Calculated properties

magnesium selenide MgSe (No. 160), -0.8% uniaxial strain parallel to [1-100] | HSE12 | calculated direct gap E_g,dir 3.989 eV [experiment: unstrained MgSe (zinc blende, F-43m): band gap 4.05 eV (300 K)]
MgZn7S4Se4 (No. 156) | DFT (r2SCAN) | lowest zone-center optical phonon frequency (negative if imaginary) 27.17 cm⁻¹ | lattice thermal conductivity at 300 K, averaged over x, y and z 10.95 W m⁻¹ K⁻¹ | κ_lat ⊥ c at 300 K 12.30 W m⁻¹ K⁻¹ | c-axis κ_lat at 300 K 8.226 W m⁻¹ K⁻¹ | directionally averaged lattice thermal conductivity at 300 K without isotope scattering 11.40 W m⁻¹ K⁻¹
Sr2Cu2CdO2Se2 (No. 139), at the lattice parameters of Sr2Cu2ZnO2Se2 | DFT-PBEsol (remark: without LO-TO splitting) | highest-frequency Γ mode without LO–TO splitting 793 cm⁻¹
lithium scandium bismuth oxide LiSc2BiO6 (No. 146) | DFT-PBEsol | electron band mass 0.72 m_e
MgCd3Te4 (I-42m) | r²SCAN+rVV10+SOC | mean atomic volume 34 Å³ per atom
strontium ruthenium oxide SrRu2O6 (No. 162), biaxially strained by +1.6% in the (10-10) plane | DFT (r2SCAN) (remark: without LO-TO splitting) | highest-frequency Γ mode without LO–TO splitting 661 cm⁻¹ [experiment: unstrained SrRu2O6 (layered hexagonal, Ru honeycomb, P-31m): highest zone-centre phonon 632.5 cm⁻¹ (powder, 300 K, polarized Raman)]
Cd4SeO3 (No. 8) | DFT (r2SCAN) | mean atomic volume 18 Å³ per atom
intermetallic SrCaPt2Ga (No. 44) | DFT-PBEsol (remark: without LO-TO splitting) | highest-frequency Γ mode without LO–TO splitting 216 cm⁻¹